Within DFT-r2SCAN, UMn (I213) is found to have a maximum on-site magnetic moment of 3.11 μ_B, a magnetization of 0.39 T and an unsigned degree of spin polarisation at EF of 38 %.

Within DFT-r2SCAN, tetragonal Hf-Mn-Pt compound Hf3MnPt12 (#123) (remark: the magnetic order is undecided) is found to have a maximum on-site magnetic moment of 4.23 μ_B, a magnetization of 0.22 T, an unsigned degree of spin polarisation at EF of 11 % and an energy change from FM to the most stable non-FM ordering of 0.0 meV per magnetic atom.

Within r²SCAN+U, monoclinic Ca2MnTiO6 (calcium manganese titanium oxide) (#14) is found to have a maximum on-site magnetic moment of 2.56 μ_B, a magnetization of 0.00 T and an energy change from FM to the most stable non-FM ordering of -10 meV per magnetic atom.

tetragonal V-Cu compound VCu (#129) was studied in DFT-r2SCAN, where its maximum on-site magnetic moment equals 0.83 μ_B, its magnetization equals 0.00 T, its unsigned degree of spin polarisation at EF equals 0.00 % and its energy change from FM to the most stable non-FM ordering equals -9 meV per magnetic atom.

Within r²SCAN+U, monoclinic Cu5Mn7O16 (copper manganese oxide) (#12) is found to have a maximum on-site magnetic moment of 3.37 μ_B, a magnetization of 0.88 T, an unsigned degree of spin polarisation at EF of 100 % and an energy change from FM to the most stable non-FM ordering of -12 meV per magnetic atom.

tetragonal U-Ru-Ga compound U2RuGa8 (#123) was studied in DFT-r2SCAN, where its maximum on-site magnetic moment equals 2.21 μ_B, its magnetization equals 0.00 T, its unsigned degree of spin polarisation at EF equals 0.00 % and its energy change from FM to the most stable non-FM ordering equals -117 meV per magnetic atom.

orthorhombic Sr4V4O11 (strontium vanadium oxide) (#65) was studied in DFT-r2SCAN, where its maximum on-site magnetic moment equals 1.17 μ_B, its magnetization equals 0.00 T, its unsigned degree of spin polarisation at EF equals 0.00 % and its energy change from FM to the most stable non-FM ordering equals -23 meV per magnetic atom.

Within DFT-r2SCAN, orthorhombic Y-Sc-Rh compound YSc2Rh (#62) is found to have a maximum on-site magnetic moment of 0.08 μ_B, a magnetization of 0.07 T and an unsigned degree of spin polarisation at EF of 11 %.

Within r²SCAN+rVV10, orthorhombic Dy3TlS (dysprosium thallium sulfide) (#62) (remark: 4f moments left out; the magnetic order is undecided) is found to have a maximum on-site magnetic moment of 0.08 μ_B, a magnetization of 0.07 T and an unsigned degree of spin polarisation at EF of 11 %.

triclinic NiNbO3 (nickel niobium oxide) (#2) was studied in r²SCAN+U, where its maximum on-site magnetic moment equals 1.67 μ_B, its magnetization equals 0.00 T and its energy change from FM to the most stable non-FM ordering equals -9 meV per magnetic atom.

Within DFT-r2SCAN, orthorhombic La3FeO6 (lanthanum iron oxide) (#36) is found to have a maximum on-site magnetic moment of 3.62 μ_B, a magnetization of 0.37 T and an energy change from FM to the most stable non-FM ordering of 1 meV per magnetic atom.

Within r²SCAN+rVV10, orthorhombic Li-Sr-Tl compound LiSr3Tl (#63) is found to have a maximum on-site magnetic moment of 0.10 μ_B, a magnetization of 0.00 T and an unsigned degree of spin polarisation at EF of 17 %.

calcite-type VBO3 (#167) was studied in r²SCAN+U, where its maximum on-site magnetic moment equals 1.61 μ_B, its magnetization equals 0.52 T and its energy change from FM to the most stable non-FM ordering equals 7 meV per magnetic atom. When it is measured, the net moment is 0.362 μB/atom (from static magnetisation).

Within DFT-r2SCAN, Mn12Ru17 (I-43m) is found to have a maximum on-site magnetic moment of 3.10 μ_B, a magnetization of 0.00 T, an unsigned degree of spin polarisation at EF of 0.00 % and an energy change from FM to the most stable non-FM ordering of -360 meV per magnetic atom.

Within r²SCAN+U, MgMnGe2O6 (C2/c) is found to have a maximum on-site magnetic moment of 4.21 μ_B, a magnetization of 0.00 T and an energy change from FM to the most stable non-FM ordering of -15 meV per magnetic atom.

monoclinic Fe-Co compound Fe9Co2 (#12) was studied in DFT-r2SCAN, where its maximum on-site magnetic moment equals 2.84 μ_B, its magnetization equals 2.52 T, its unsigned degree of spin polarisation at EF equals 50 % and its energy change from FM to the most stable non-FM ordering equals 129 meV per magnetic atom.

Within DFT-r2SCAN, MnP-type RuAs is found to have a maximum on-site magnetic moment of 0.32 μ_B, a magnetization of 0.00 T, an unsigned degree of spin polarisation at EF of 0.00 % and an energy change from FM to the most stable non-FM ordering of -13 meV per magnetic atom.

calcite-type NiCO3 was studied in B3LYP, where its maximum on-site magnetic moment equals 1.72 μ_B, its magnetization equals 0.00 T and its energy change from FM to the most stable non-FM ordering equals -5 meV per magnetic atom. In the lab, NiCO3 (R-3c) shows an ordered moment of 1.9 μB (for Ni, at 4.5 K, by neutron diffraction, on a powder).

trigonal ZrVCl6 (zirconium vanadium chloride) (#163) was studied in r²SCAN+D3, where its maximum on-site magnetic moment equals 2.38 μ_B, its magnetization equals 0.00 T and its energy change from FM to the most stable non-FM ordering equals -1 meV per magnetic atom.

Within DFT-r2SCAN, tetragonal C1 Cr2 Pr1 Si2 (#123) (remark: 4f moments left out) is found to have a maximum on-site magnetic moment of 1.50 μ_B, a magnetization of 0.00 T, an unsigned degree of spin polarisation at EF of 0.00 % and an energy change from FM to the most stable non-FM ordering of -12 meV per magnetic atom.

Within r²SCAN+U+rVV10, tetragonal Mo1 O5 P1 (#85) (remark: the magnetic order is undecided) is found to have a maximum on-site magnetic moment of 0.43 μ_B, a magnetization of 0.15 T and an energy change from FM to the most stable non-FM ordering of 0.0 meV per magnetic atom.

triclinic Ca1 Ni1 O7 P2 (#2) was studied in r²SCAN+U, where its maximum on-site magnetic moment equals 1.75 μ_B, its magnetization equals 0.00 T and its energy change from FM to the most stable non-FM ordering equals -2 meV per magnetic atom.

Within DFT-r2SCAN, V2GaN MAX phase is found to have a maximum on-site magnetic moment of 0.81 μ_B, a magnetization of 0.00 T, an unsigned degree of spin polarisation at EF of 0.00 % and an energy change from FM to the most stable non-FM ordering of -10 meV per magnetic atom.

Within DFT-r2SCAN, rhombohedral In6ReO12 (indium rhenium oxide) (#148) (remark: the magnetic order is undecided) is found to have a maximum on-site magnetic moment of 0.44 μ_B, a magnetization of 0.05 T and an energy change from FM to the most stable non-FM ordering of -1 meV per magnetic atom.